First-principles data

MoSSe, freestanding sheet / PBEsol (remark: doubtful) / valence band maximum below the vacuum level 5.32 eV
ordered ZrSe$_{0.25}$Te$_{1.75}$ [P3m1, #156] / rev-vdW-DF2 / enthalpy of formation -0.84 eV per atom
Mg2PbAsBr3 [No. 123], on the lattice of Mg2PbPBr3 / PBE+D3 / DOS near E$_{F}$ (about ±0.2 eV) 0.136 states/eV per atom
MnSe [R-3m], -2% biaxial strain in the (0001) plane / MACE-MPA-0 (machine-learned potential) / volume 19.6 Å^3/atom; vs experiment: unstrained MnSe (P63mc): volume 24.70 Å³/atom (diffraction)
Pb3Se2Te [C2/m], C2/m order / PBEsol / total energy with respect to the C2/c-ordered phase -3.945 meV atom⁻¹
LaB$_{2}$ [I4/mmm, #139] / PET-OMat-S (machine-learned potential) / lowest optical-branch frequency at the BZ center (negative for an imaginary mode) 90.94 cm⁻¹
ordered InAs$_{0.5}$Sb$_{0.5}$ [P3m1, #156], in the unit cell of In$_{2}$PSb / optB88-vdW / theoretical energy gap 0.00 eV; vs experiment: InAs0.5Sb0.5 (alloy, zinc blende, F-43m): band gap 0.11 eV (film, 5 K, magneto-infrared transmission)
PbZnSSe [R3m, #160] / rev-vdW-DF2 / theoretical density 5.727 g cm⁻³ / nearest-neighbor distance averaged over all atoms 2.538 Å / lattice parameter a 3.951 Å / cell length c 24.68 Å / mean distance d$_{avg}$ of the 4 nearest atoms from the Zn site 2.420 Å
SiPb [Fm$\bar{3}$m, #225] / r2SCAN (remark: without LO-TO splitting) / ω$_{max}$(Γ) 175 cm⁻¹
Re2SSe3, sheet, on the lattice of W2SSe3 / PBE (remark: doubtful) / WF 4.57 eV
ordered Cd$_{0.875}$Zn$_{0.125}$S [P3m1, #156] / HSE06@PBE / theoretical direct gap E$_{g}$,dir 2.159 eV
ordered Ga$_{0.8}$Al$_{0.2}$N [I$\bar{4}$m2, #119], biaxial ε$_{∥}$ = +0.75%, (100) plane / GFN1-xTB (tight binding) / energy difference ΔE with respect to the unstrained lattice 0.891 meV atom⁻¹ / average in-plane normal stress (+ tensile, − compressive) 1.470 GPa
VFe2Al [Fm-3m] / PBEsol (remark: doubtful) / DOS near E$_{F}$ (about ±0.2 eV) 0.094 states/eV per atom
Rh2O3 [R-3c] / PBE / lattice parameter a 5.184 Å / cell length c 14.04 Å / theoretical density 7.738 g cm⁻³ / nearest-neighbor distance averaged over all atoms 2.053 Å / shortest O–neighbor distance in the first coordination shell 2.053 Å / longest O bond length in the first coordination shell 2.087 Å; vs experiment: a = 5.13, c = 13.85 Å (powder), density 8.2 g/cm³ (rhombohedral)
alpha-quartz GeO2 [P3121] / PBEsol (remark: without LO-TO splitting) / ω$_{max}$(Γ) 902 cm⁻¹; vs experiment: highest zone-centre phonon 960 cm⁻¹ (Raman)
ordered Sn$_{0.75}$Ge$_{0.25}$O$_{2}$ [I$\bar{4}$2m, #121] / rigid-ion Morse (force field) / volume 11.2 Å^3/atom
Zr3Ti3Hg2 [R32] / PET-OMat-S (machine-learned potential) / lowest optical-branch frequency at the BZ center (negative for an imaginary mode) 82.77 cm⁻¹
NiFe [P-6m2], +4.5% shear strain between [1-100] and [0001] / PBEsol / DOS near E$_{F}$ (about ±0.2 eV) 0.929 states/eV per atom / ⟨v$_{F}$⟩ 3.178 10⁵ m/s / spin polarisation near the Fermi level -41.54 % / largest single-site spin moment (m$_{max}$) 2.369 μ_B / energy difference ΔE with respect to the unstrained lattice 5.256 meV atom⁻¹ / τ 3.451 GPa; vs experiment: unstrained Fe0.5Ni0.5 (alloy, Fm-3m): ordered moment 2.6 μB (for Fe, neutron diffraction and magnetometry)
InScGaAlO$_{6}$ [R3, #146], uniaxial [0001] strain of +0.75% / PBEsol / lattice parameter a 5.118 Å / cell length c 14.06 Å / theoretical density 5.506 g cm⁻³ / nearest-neighbor distance averaged over all atoms 1.955 Å / shortest Ga–neighbor distance in the first coordination shell 1.957 Å / longest Ga bond length in the first coordination shell 2.071 Å
YScGaN$_{3}$ [Pmmm, #47] / PBE / hole effective mass (harmonic mean over directions) 0.418 m0
MnFCl [F-43m] / PBE+U (remark: not the ground state) / largest single-site spin moment (m$_{max}$) 4.567 μ_B
La6AlSn [P4/mmm] / PET-OMat-S (machine-learned potential) / elastic constant C$_{44}$ 26.82 GPa
ordered HfS$_{1.5}$Te$_{0.5}$ [Ima2, #46] / PBEsol (remark: doubtful: it includes the strain energy of another functional's geometry) / enthalpy of formation -1.37 eV per atom
GeSb$_{2}$Se$_{2}$Te$_{2}$ [Imm2, #44] / WC / enthalpy of formation -0.08 eV per atom
SnPb$_{3}$SSe$_{2}$Te [Pmm2, #25] / PBEsol / lattice parameter a 4.296 Å / b lattice parameter 6.146 Å / cell length c 8.600 Å / theoretical density 7.737 g cm⁻³ / nearest-neighbor distance averaged over all atoms 2.988 Å
PrCo4In8 [I4/mmm] / PBE / lattice parameter a 9.442 Å / cell length c 5.619 Å
eta2-AlCu, uniaxial [001] strain of +4.5% / EAM (force field) / volume 13.6 Å^3/atom; vs experiment: unstrained AlCu (C2/m): volume 14.03 Å³/atom (diffraction)
ordered Ge$_{1.5}$Si$_{1.5}$N$_{4}$ [P$\bar{6}$, #174], uniaxial [0001] strain of +0.5% / PBEsol / average strain perpendicular to the loading direction -0.099 %
KRbAu2O4 [Amm2], -1% biaxial strain in the (001) plane / PBE+rVV10L / theoretical direct gap E$_{g}$,dir 1.899 eV
AuCu$_{3}$Sn$_{4}$ [P2/m, #10], +3% [100] uniaxial strain, lateral dimensions fixed / PBEsol / nearest-neighbor distance averaged over all atoms 2.664 Å / shortest Au–neighbor distance in the first coordination shell 2.645 Å / longest Au bond length in the first coordination shell 2.829 Å
MgHfS3 [P4mm] / PBEsol / theoretical density 4.016 g cm⁻³ / nearest-neighbor distance averaged over all atoms 2.424 Å / lattice parameter a 4.890 Å / cell length c 5.170 Å / mean distance d$_{avg}$ of the 4 nearest atoms from the Mg site 2.536 Å
PdAg2ZnAl4 [Amm2], +1.6% biaxial strain in the (010) plane / PBEsol / lattice parameter a 8.339 Å / b lattice parameter 2.902 Å / cell length c 10.48 Å / theoretical density 6.486 g cm⁻³ / nearest-neighbor distance averaged over all atoms 2.655 Å / shortest Ag–neighbor distance in the first coordination shell 2.791 Å